DFT results

DD-PBE0 gives a Sr substitutional on Pb in NaAuPbTe2 in P-1, triclinic (1/6 substitution) a calculated widest gap in the density of states around EF of 1.671 eV and a calculated occupied-unoccupied gap of 1.671 eV. HSE06 predicts that a neutral vacant H site (site 1 of 4) in ZnN2H4Te in P21, monoclinic (32 atoms/cell) has a calculated widest gap in the density of states around EF of 2.010 eV, a calculated occupied-unoccupied gap of 2.010 eV and a net magnetic moment of the simulation cell (spin only) of 1 Bohr magnetons. revPBE0 gives PbN3Br in Pnma, orthorhombic a calculated widest gap in the density of states around EF of 4.247 eV and a calculated occupied-unoccupied gap of 4.247 eV. HSEsol gives Mg3Al2Se6 in R3 a calculated widest gap in the density of states around EF of 3.031 eV and a calculated occupied-unoccupied gap of 3.031 eV. HSE06 gives InGa4BP6 in P3m1, trigonal a calculated widest gap in the density of states around EF of 0.957 eV and a calculated occupied-unoccupied gap of 0.957 eV. When MgSiO3 (enstatite, Pbca) is measured, the band gap is 8.8 eV (300 K, normal-incidence specular reflectance). r2SCAN predicts that akimotoite (magnesium metasilicate) has a calculated widest gap in the density of states around EF of 7.098 eV and a calculated occupied-unoccupied gap of 7.098 eV. HISS predicts that a neutral vacant As site in CaSnAs2O8 in C2/m, monoclinic (48 atoms/cell) has a calculated widest gap in the density of states around EF of 2.816 eV, a calculated occupied-unoccupied gap of 2.816 eV, a net magnetic moment of the simulation cell (spin only) of 1 Bohr magnetons and a maximum local spin moment of 0.375 Bohr magnetons. Measurements on Ba2BiTaO6 (R-3) find a band gap of 3.2 eV (film, 40 nm, optical absorption). vdW-DF-cx predicts that a Pb substitutional on Bi in rhombohedral Ba2BiTaO6 (1/4 substitution) has a calculated widest gap in the density of states around EF of 1.580 eV and a calculated occupied-unoccupied gap of 0.000 eV. vdW-DF-cx predicts that Al6P4AsSb in Pm has a calculated widest gap in the density of states around EF of 0.620 eV and a calculated occupied-unoccupied gap of 0.620 eV. HSE06 predicts that a neutral vacant Zr site (site 1 of 2) in ordered Hf0.25Zr0.75O2 in C222, orthorhombic (36 atoms/cell) has a calculated widest gap in the density of states around EF of 2.903 eV, a calculated occupied-unoccupied gap of 2.221 eV, a net magnetic moment of the simulation cell (spin only) of 4 Bohr magnetons and a maximum local spin moment of 0.763 Bohr magnetons. HISS predicts that a Ta substitutional on Al in scandium orthoaluminate perovskite in Pnma, orthorhombic (1/8 substitution) has a calculated widest gap in the density of states around EF of 4.564 eV, a calculated occupied-unoccupied gap of 2.320 eV and a net magnetic moment of the simulation cell (spin only) of 2 Bohr magnetons. HSE06 gives an Au substitutional on Mg in MgVO3 in Cmcm, orthorhombic (1/6 substitution) a calculated widest gap in the density of states around EF of 2.578 eV, a calculated occupied-unoccupied gap of 2.578 eV, a net magnetic moment of the simulation cell (spin only) of 5 Bohr magnetons and a maximum local spin moment of 0.791 Bohr magnetons. r²SCAN+rVV10 predicts that a Sc substitutional on Sb in SnSb2Te4 in R-3m, rhombohedral (1/8 substitution) has a calculated widest gap in the density of states around EF of 0.694 eV and a calculated occupied-unoccupied gap of 0.694 eV. HSE06 gives a neutral H interstitial in TaIrCoAl in R3m (32-atom cell) a calculated widest gap in the density of states around EF of 0.710 eV, a calculated occupied-unoccupied gap of 0.102 eV, a net magnetic moment of the simulation cell (spin only) of 1 Bohr magnetons and a maximum local spin moment of 1.811 Bohr magnetons. HSE06 predicts that a neutral As vacancy (site 2 of 4) in GaAl6As7 in I-4m2 (28-atom cell) has a calculated widest gap in the density of states around EF of 0.873 eV and a calculated occupied-unoccupied gap of 0.000 eV. SCAN+rVV10 gives GaBP2 in Pmc21, orthorhombic a calculated widest gap in the density of states around EF of 0.487 eV and a calculated occupied-unoccupied gap of 0.487 eV. evGW0@r²SCAN gives a neutral S-on-Se antisite (site 1 of 7) in ZrSn3SSe7 in P1 (24-atom cell) (remark: doubtful) a calculated widest gap in the density of states around EF of 0.571 eV and a calculated occupied-unoccupied gap of 0.571 eV. HSE06 predicts that a Pb substitutional on vanadium in ilmenite-type CuVO3 in R-3, rhombohedral (1/8 substitution) (remark: doubtful: the cells may be in different spin or electronic states, so their differences needn't come from the stated change) has a calculated widest gap in the density of states around EF of 0.469 eV, a calculated occupied-unoccupied gap of 0.134 eV and a maximum local spin moment of 0.773 Bohr magnetons. HSE06 predicts that I substituting for Se (site 3 of 4) in MgZn7S4Se4 in P3m1 (8.33% I) has a calculated widest gap in the density of states around EF of 2.265 eV and a calculated occupied-unoccupied gap of 0.000 eV. In the lab, GaS (3-layer polytype, R-3m) shows a band gap of 2.55 eV (film, room-temperature photoluminescence). HSE06 predicts that a Rh substitutional on Ga in gallium monosulfide in R-3m, rhombohedral (1/14 substitution) has a calculated widest gap in the density of states around EF of 1.438 eV, a calculated occupied-unoccupied gap of 1.438 eV, a net magnetic moment of the simulation cell (spin only) of 2 Bohr magnetons and a maximum local spin moment of 1.217 Bohr magnetons. PBEsol predicts that an Ag substitutional on Bi in tetragonal scheelite bismuth vanadium tetraoxide (1/4 substitution) has a calculated widest gap in the density of states around EF of 1.775 eV and a calculated occupied-unoccupied gap of 0.233 eV. optPBE-vdW gives Al25Te2P27 in R3m, rhombohedral (distant pair) (remark: doubtful) a calculated widest gap in the density of states around EF of 0.233 eV. When GaSe (P63/mmc) is measured, the band gap is 2.0 eV. DD-r²SCANH gives 2H beta-gallium monoselenide a calculated widest gap in the density of states around EF of 2.147 eV and a calculated occupied-unoccupied gap of 2.147 eV. DD-RSH-CAM predicts that a neutral Cs vacancy in Cs3PS3 in R3m (28-atom cell) (remark: doubtful) has a calculated widest gap in the density of states around EF of 2.354 eV. HSE06 gives Ga substituting for Si in TiSi2C3 in Imm2 (1 in 10) a calculated widest gap in the density of states around EF of 1.694 eV and a calculated occupied-unoccupied gap of 0.000 eV. HSE06 gives a N substitutional on O (1-fold site) in ordered Ba0.5Sr0.5SO4 in P-3m1, trigonal (1/24 substitution) a calculated widest gap in the density of states around EF of 3.571 eV, a calculated occupied-unoccupied gap of 1.953 eV, a net magnetic moment of the simulation cell (spin only) of 1 Bohr magnetons and a maximum local spin moment of 0.543 Bohr magnetons. DD-RSH-CAM gives a Ge substitutional on Al (next to 2 P and 2 Sb) in Al3P2Sb in I-4m2, tetragonal (1/15 substitution) (remark: doubtful: the moment doesn't fit the electron count, so bands are partly filled on this k-mesh) a calculated widest gap in the density of states around EF of 0.837 eV, a calculated occupied-unoccupied gap of 0.000 eV, a net magnetic moment of the simulation cell (spin only) of 0.750 Bohr magnetons and a maximum local spin moment of 0.105 Bohr magnetons. HSE06 gives neutral interstitial Mn in K3MnH5 in I4/mcm, tetragonal (36 atoms/cell) (remark: not the ground state; doubtful) a calculated widest gap in the density of states around EF of 1.079 eV. DD-RSH-CAM gives a neutral I vacancy (site 2 of 2) in GaI2 in C2 (48-atom cell) a calculated widest gap in the density of states around EF of 2.343 eV, a calculated occupied-unoccupied gap of 2.343 eV, a net magnetic moment of the simulation cell (spin only) of 1 Bohr magnetons and a maximum local spin moment of 0.308 Bohr magnetons. HISS predicts that an ultrathin sheet of palladous chloride has a calculated widest gap in the density of states around EF of 3.445 eV and a calculated occupied-unoccupied gap of 3.445 eV. HISS gives a Cl substitutional on F in Ag2H2OFI in P21, monoclinic (1/4 substitution) (remark: doubtful: this method may have relaxed the cell to another structure than the given one) a calculated widest gap in the density of states around EF of 3.346 eV and a calculated occupied-unoccupied gap of 3.346 eV. DD-RSH-CAM predicts that a Sb substitutional on S in sulfur(VI) oxide in P21/c, monoclinic (12.5% Sb doping) (remark: doubtful) has a calculated widest gap in the density of states around EF of 6.606 eV.